We ran SevenNet-0 (machine-learned potential) on La₄Ni₆Au₂SiGe₇ [I4̄2m, no. 121] and found that its shear modulus (Hill average) is 28.85 GPa, its Young's modulus (Hill average) is 79.59 GPa, its elastic constant C11 is 133.0 GPa, its elastic constant C12 is 87.51 GPa, its elastic constant C13 is 99.26 GPa and its elastic constant C33 is 162.4 GPa. We ran TASK on MgLaZn₂In [C2, no. 5] and found that its density of states within about 0.4 eV of the Fermi level is 0.424 states/eV per atom. We ran DFT-HSE06 on MgIrSn2 [Cmcm] and found that its calculated band gap is 0.00 eV. When TiSeO [P3₁, no. 144] (lattice parameters set to GeSeO values) is calculated with TASK, the mean electron mass is 2.43 m_e. When CuMnS₂ [P6₃/mmc, no. 194] is calculated with PBEsol+DMFT, the largest lasting moment of a d shell in the paramagnet is 3.007 μB and the largest instantaneous moment of a d shell is 3.309 μB. When Co₄Pt₅Cu [P4/mmm, no. 123] (+1% (001) biaxial strain) is calculated with DFT-PBEsol, the strain normal to the (001) plane is -1.190 %. When CdCr₂Si₂O₈ [P3̄c1, no. 165] is calculated with DFT-r2SCAN, the net moment is 0.00 μB/atom. We ran HSE06+D3(BJ) on C₃₂H₂₂Br₂O₂ [P1̄, no. 2] and found that its calculated band gap is 3.74 eV. When FeCo [R3̄m, no. 166] is calculated with SevenNet-l3i5 (machine-learned potential), the energy of formation is -0.11 eV/atom. When RbNaBa₂P₂ [P4̄m2, no. 115] is calculated with DFT-PBEsol, the calculated smallest direct gap is 1.033 eV. We ran DD-r2SCANH on Xe [Fmmm, no. 69] and found that its calculated band gap is 10.16 eV. When Xe (solid, Fm-3m) is measured, the band gap is 9.33 eV. When YSc4InN6 [P2/m] is calculated with PET-MAD-S 1.6 (machine-learned potential) (remark: without LO-TO splitting), the top optical phonon is 642 cm-1. When C₄H₁₆Cl₆N₂Pt [Immm, no. 71] is calculated with HSE06+D3, the volume is 13.5 Å³/atom. When WAs [Cmcm, no. 63] (-3% (001) biaxial strain) is calculated with DFT-r2SCAN, the volume is 15.5 Å³/atom. We ran DFT-r2SCAN on BaSnTi₂O₆ [Cm, no. 8] and found that its calculated smallest direct gap is 2.249 eV. We ran DFT-HSE06 on Zn₄SSeTe₂ [P4̄m2, no. 115] and found that its calculated band gap is 1.97 eV. We ran DFT-PBEsol on MgZn₃Po₄ [P4̄3m, no. 215] and found that its shear modulus (Hill average) is 14.74 GPa, its Young's modulus (Hill average) is 39.29 GPa, its elastic constant C11 is 51.93 GPa, its elastic constant C12 is 32.60 GPa, its elastic constant C44 is 19.57 GPa and its Poisson's ratio (Hill average) is 0.332. We ran DFT (LDA) on Al2Ga2N3As [P3m1] (-1.2% uniaxial strain along [0001]) and found that its density of states within about 0.2 eV of the Fermi level is 0.098 states/eV per atom. When Ti [Pm-3n] is calculated with DFT-PBEsol, the volume is 16.7 Å³/atom. In experiments on Ti (P63/mmc), the volume is 17.66 Å³/atom (diffraction). When A-type Y₂O₃ ([11̄00] axis strained uniaxially by -3.6%) is calculated with DFT-PBEsol, the hole mass (harmonic mean over directions) is 0.870 m_e, the energy relative to the unstrained cell is 5.968 meV/atom and the uniaxial stress, positive in tension is -4.171 GPa. We ran r2SCAN+SOC on WFeIr₂ [P4/mmm, no. 123] and found that its density of states within about 0.2 eV of the Fermi level is 0.511 states/eV per atom. We ran MN12-SX on C₄₀H₂₄S₂ [P1̄, no. 2] (P = 1 GPa) and found that its calculated band gap is 1.12 eV. Experimentally, C40H24S2 (P-1) has an optical gap of 1.81 eV (film, UV-vis absorption onset). We ran PET-OMat-S (machine-learned potential) on Sr₅CaAl₄ [P4/mmm, no. 123] and found that its shear modulus (Hill average) is 13.51 GPa, its Young's modulus (Hill average) is 33.66 GPa, its elastic constant C11 is 34.00 GPa, its elastic constant C12 is 16.50 GPa, its elastic constant C13 is 18.33 GPa and its elastic constant C33 is 25.79 GPa. When Mg₂ScTiIr₂Zn₂ [P4̄m2, no. 115] (lattice parameters set to Mg₂TiVIr₂Zn₂ values) is calculated with rev-vdW-DF2, the density of states within about 0.2 eV of the Fermi level is 0.622 states/eV per atom. When Ga₂Al₅Sb₇ [R3m, no. 160] (-1% (0001) biaxial strain) is calculated with DFT-PBEsol, the mean electron mass is 0.07 m_e. We ran PBEsol+DMFT on YFe₂NiGa₄ [R3̄m, no. 166] and found that its largest lasting moment of a d shell in the paramagnet is 1.194 μB, its largest instantaneous moment of a d shell is 2.047 μB and its mass enhancement of the quasiparticles is 2.180. When V₃Ni₂ [C2/c, no. 15] is calculated with MACE-MPA-0 (machine-learned potential), the volume is 12.3 Å³/atom. When ZrMoSn₂S₈ [C2/m, no. 12] ([100] axis strained uniaxially by -2.4%) is calculated with PET-MAD-S 1.6 (machine-learned potential), the volume is 23.0 Å³/atom. When Nb₃SnC [Cmcm, no. 63] (+1% (100) biaxial strain) is calculated with PET-OMat-S (machine-learned potential), the energy relative to the unstrained cell is 2.779 meV/atom and the mean in-plane stress, positive in tension is 2.491 GPa. We ran DFT-r2SCAN on Cd₃SnS₃Se [P4/mmm, no. 123] and found that its density is 5.981 g/cm³, its mean distance to the nearest neighbour is 2.789 Å, its lattice constant a is 5.579 Å, its lattice constant c is 5.630 Å and its mean distance from the Sn site to its 6 nearest neighbours is 2.798 Å. When Sn3S5Se [R3] is calculated with r2SCAN+rVV10, the hole mass (harmonic mean over directions) is 1.031 m_e. When Ti₂Co₇ [C2/m, no. 12] is calculated with DFT-r2SCAN (remark: doubtful), the energy of formation is -0.18 eV/atom.